Calculations on Rb$_2$ZnH$_4$ (rubidium zinc hydride) in Pnma with r2SCAN yield a cell volume per atom of 18.4 A^3/atom.
With r2SCAN+rVV10, we obtain for Na$_3$Ga$_3$SiSe$_8$ in P4/nbm a cell volume per atom of 24.2 A^3/atom.
Calculations on wolframite nickel(II) tungstate with HSE06 yield a cell volume per atom of 10.7 A^3/atom. Experimentally, it has a volume of 10.65 Å³/atom (diffraction).
Calculations on Hf$_6$C$_5$Sb$_2$ in R$\bar{3}$m with r2SCAN+rVV10 yield a cell volume per atom of 15.7 A^3/atom.
With r2SCAN+rVV10, we obtain for La$_4$Pd$_2$ThTe$_8$ (lanthanum palladium thorium telluride) in C2 a cell volume per atom of 30.9 A^3/atom.
With r2SCAN, we obtain for ZrW$_4$Cu intermetallic in P4/nmm a cell volume per atom of 16.2 A^3/atom.
With r2SCAN, we obtain for GeB2O4 in Ama2 a cell volume per atom of 9.1 A^3/atom.
With r2SCAN, we obtain for PrPaO4 in R-3m a cell volume per atom of 13.9 A^3/atom.